According to GGA-PBE, tetragonal GeHf₅N₈ in I4̄, no. 82 (under biaxial strain of -2% in the (001) plane) has a mean atomic volume of 15 A^3/atom. According to PET-OMat-S (machine-learned potential), trigonal CoIr₂Ru₃ in P3̄m1, no. 164 has a mean atomic volume of 14 A^3/atom. According to rev-vdW-DF2, anatase TiO₂ (+1.2% [001] uniaxial strain) has a mean atomic volume of 12 A^3/atom. Experiment gives unstrained TiO2 (I41/amd) a volume of 11.36 Å³/atom (diffraction). According to revPBE+D3, trigonal ordered HgS₀.₅Te₀.₅ in P3m1, no. 156 has a mean atomic volume of 30 A^3/atom.